compound	symmetry	case	lab value	functional	remark	result
TiMoN	Cmmm	-	-	DFT-PBE	-	E_f -0.82 eV per atom
MgPb3O4	I4mm	+2.25% biaxial strain in the (001) plane, other dimensions held	-	rev-vdW-DF2	doubtful	hole effective mass mh* harmonically averaged over directions 3.836 m0
ordered PdGe0.25Si0.75	Pm	-	-	DFT (r2SCAN)	-	electronic DOS in a window of about ±0.2 eV centered on the Fermi energy 0.222 states/eV per atom
ordered AlP0.25As0.75	P-43m	-1% uniaxial strain along [001]	-	DFT (r2SCAN)	-	elastic strain energy 0.577 meV/atom; uniaxial stress (tension positive) -0.816 GPa
SnSi2O6	C222	-	-	DFT (r2SCAN)	-	hole effective mass mh* harmonically averaged over directions 1.979 m0
hexagonal close-packed La	-	+3% biaxial strain in the (0001) plane	-	DFT (r2SCAN)	-	Fermi-surface average of vF 4.431 10⁵ m/s
RuFe3C4	R3	-	-	PET-OMat-S (machine-learned potential)	without LO-TO splitting	highest-frequency Γ mode without LO–TO splitting 762 1/cm
Hf9Mo4Co	P63/mmc	-	-	DFT-PBE	-	volume per atom 19.6 Å3/atom
Ta2O5	P21/m	on the lattice of V2O5	unstrained Ta2O5 (Amm2): band gap 4.0 eV (powder, diffuse reflectance)	DFT-PBE	-	calculated minimum vertical band gap 2.969 eV
MnFeNi2	Pmmm	+1.6% biaxial strain in the (001) plane	-	DFT-PBEsol	not the ground state	volume per atom 10.9 Å3/atom
PdCd3	Pm-3m	-3% uniaxial strain along [001]	-	revTPSS	-	electronic DOS in a window of about ±0.2 eV centered on the Fermi energy 0.300 states/eV per atom; Fermi-surface average of vF 11.76 10⁵ m/s
L12 CoNi3	-	-	-	MEAM (force field)	-	Voigt–Reuss–Hill shear modulus 94.85 GPa; modulus of elasticity (Hill average) 245.0 GPa; elastic tensor component C11 273.8 GPa; elastic tensor component C12 157.3 GPa; elastic tensor component C44 131.5 GPa; VRH Poisson's ratio 0.292
ordered Hf0.5Ti0.5Si2N4	Pm	-	-	PET-OMAD-S (machine-learned potential)	-	E_f -1.23 eV per atom
Al3BN4	P3m1	-	-	PBE0	-	calculated electronic band gap 6.64 eV
2H-ZnS	-	+2.4% shear strain between [11-20] and [1-100]	-	Stillinger-Weber (force field)	-	frequency of the lowest Γ-point optical mode (negative values denote imaginary frequencies) 84.67 1/cm
C15 ZrZn2	Fd-3m	-	band gap 0 eV (a metal, no gap)	DFT (r2SCAN)	-	calculated electronic band gap 0.00 eV